[optB88-vdW] ordered In0.25Ga0.75P [Amm2]: average volume per atom = 23.3 A^3/atom
[r2SCAN+SOC] Ti3MoRu4 [Pmmm]: average volume per atom = 14.5 A^3/atom
[DFT-HSE06] In5Zn [Cmmm]: average volume per atom = 25.0 A^3/atom
[MACE-MPA-0 (machine-learned potential)] TiGaAl [P4/nmm]: average volume per atom = 15.9 A^3/atom
[DFT-PBEsol] CaZrGeO5 [C2/c]: average volume per atom = 13.3 A^3/atom
[rev-vdW-DF2] Sn3Ge4C [P3m1], at 3 GPa: average volume per atom = 24.1 A^3/atom
[DFT-PBEsol] Sr2CuO2Se [P4/mmm]: average volume per atom = 17.3 A^3/atom
[MACE-MPA-0+D3(BJ) (machine-learned potential)] post-perovskite MgGeO3 [Cmcm]: average volume per atom = 9.2 A^3/atom; vs measured: MgGeO3 (C2/c): volume 10.88 Å³/atom (293 K, diffraction)
[MEAM (force field)] L10 VPt, (100) biaxial strain, ε = +1.5%: average volume per atom = 14.3 A^3/atom; vs measured: unstrained VPt (P4/mmm): volume 14.08 Å³/atom (diffraction)
[DFT-PBEsol] Sc2TiCu3 [Cmmm]: average volume per atom = 15.7 A^3/atom
[DFT-PBEsol] Ca2NiPtGa [Imm2]: average volume per atom = 19.7 A^3/atom
[DFT-PBEsol] MnGaSi [I4/mmm], -1% biaxial strain in the (001) plane: average volume per atom = 13.0 A^3/atom
[MS0] Hf2TiO6 [C2/m]: average volume per atom = 13.5 A^3/atom
[rVV10] ordered WS0.75Se1.25 [P3m1], (0001) biaxial strain, ε = +1.2%: average volume per atom = 20.7 A^3/atom
[DFT (LDA)] BaLaTe2 [R-3m], (0001) biaxial strain, ε = +2%: average volume per atom = 36.1 A^3/atom
[DFT-r2SCAN] silica (SiO2) [Ibam], (010) biaxial strain, ε = -1.2%: average volume per atom = 12.7 A^3/atom; vs measured: unstrained SiO2 (P3221): volume 12.55 Å³/atom (diffraction)
[Stillinger-Weber (force field)] HgZnCdSe3 [Cc]: average volume per atom = 26.1 A^3/atom
[SG4] GaAl5N5P [R3]: average volume per atom = 11.9 A^3/atom
[rVV10] Cu2Bi2O2SSe [P4mm], uniaxial [001] strain of +2.4%: average volume per atom = 17.7 A^3/atom
[DFT-r2SCAN] BaSr2Tl3S3Cl3 [Cm]: average volume per atom = 32.3 A^3/atom
[optB86b-vdW] Ta2NbSi3C6 [P3m1]: average volume per atom = 12.4 A^3/atom
[DFT-r2SCAN] Ta3Mo5 [C2]: average volume per atom = 16.4 A^3/atom
[DFT-r2SCAN] In4P2AsSb [P3m1], at a pressure of 2 GPa: average volume per atom = 27.8 A^3/atom
[DFT-PBEsol] Ge5SSe2Te2 [R3m], +1% biaxial strain in the (0001) plane: average volume per atom = 23.2 A^3/atom
[DFT (LDA)] Ca4AsSe2Cl [I4/mmm]: average volume per atom = 24.5 A^3/atom
[DFT-r2SCAN] Pb4CdSTe4 [R-3m], uniaxial [1-100] strain of +3%: average volume per atom = 32.0 A^3/atom
[DFT-r2SCAN] BiGaS3 [P21/m] (remark: doubtful): average volume per atom = 26.6 A^3/atom
[DFT-HSE06] V2Rh3 [Immm], at a pressure of 12 GPa: average volume per atom = 12.8 A^3/atom
[DFT-r2SCAN] BeCdO2 [I-42d], at a pressure of 4.5 GPa: average volume per atom = 10.1 A^3/atom
[DFT-r2SCAN] B2 LuZn [Pm-3m]: average volume per atom = 20.7 A^3/atom; vs measured: volume 21.27 Å³/atom (diffraction)
[MACE-MPA-0 (machine-learned potential)] Mg2AlNbO6 [I4/m]: average volume per atom = 10.7 A^3/atom
[DFT-PBEsol] Ta2W4Ru [R-3m]: average volume per atom = 15.9 A^3/atom